{"formula": "Sc2WO6", "sg": "P2_12_12", "xc": "r²SCAN", "density [g/cm³]": 5.81, "energy above competing phases [meV/atom]": 6, "cohesive energy [eV/atom]": 6.88}
{"formula": "TaO2F", "sg": "P4/mmm", "xc": "r²SCAN", "remark": "without LO-TO splitting", "top optical phonon [cm⁻¹]": 530}
{"formula": "LiIrAl2", "sg": "Fm-3m", "xc": "r²SCAN, from the Fermi surface", "mean plasma frequency [eV]": 7.32}
{"formula": "Al2CO", "sg": "Pna2_1", "xc": "r²SCAN", "mean electron mass [electron masses]": 0.30}
{"formula": "LiCa2Zn2P3", "sg": "P63/mmc", "xc": "r²SCAN", "mean electron mass [electron masses]": 0.22}
{"formula": "ScZn3", "sg": "P6_3/mmc", "xc": "r²SCAN+rVV10", "spin polarisation of the current, negative for the minority spin [%]": 0.0, "root-mean-square Fermi velocity [10⁵ m/s]": 5.82, "lowest plasma frequency of any direction [eV]": 4.58, "resistivity times mean free path [10⁻¹⁶ Ω m²]": 13.3, "resistivity times mean free path, along the best axis [10⁻¹⁶ Ω m²]": 11.4, "resistivity times mean free path, along the worst axis [10⁻¹⁶ Ω m²]": 14.5}
{"formula": "BiSbO3", "sg": "Pna2_1", "case": "temperature: 300", "xc": "Boltzmann equation in r²SCAN", "mean lattice thermal conductivity at 300 K by the Boltzmann equation in r2SCAN [W/(m K)]": 1.13}
{"formula": "Pa5Bi3Sb", "sg": "P6_3/mcm", "xc": "r²SCAN+rVV10", "energy of formation [eV per atom]": -0.3}
{"formula": "As2Te2S", "sg": "P21/c", "xc": "r²SCAN+rVV10", "volume [Å³ per atom]": 28}
{"formula": "InSiP2N5", "sg": "P2_12_12_1", "xc": "HSE", "calculated least direct gap [eV]": 3.06}
{"formula": "ZnTeO3", "sg": "P6_3", "xc": "r²SCAN", "volume [Å³ per atom]": 15, "measured": "ZnTeO3 (Pbca): volume = 14.46 Å³/atom (diffraction)"}
{"formula": "ErCuSi", "sg": "P6_3/mmc", "xc": "r²SCAN", "density [g/cm³]": 7.99, "energy above competing phases [meV/atom]": -57, "states at Fermi level [per eV per atom]": 0.32}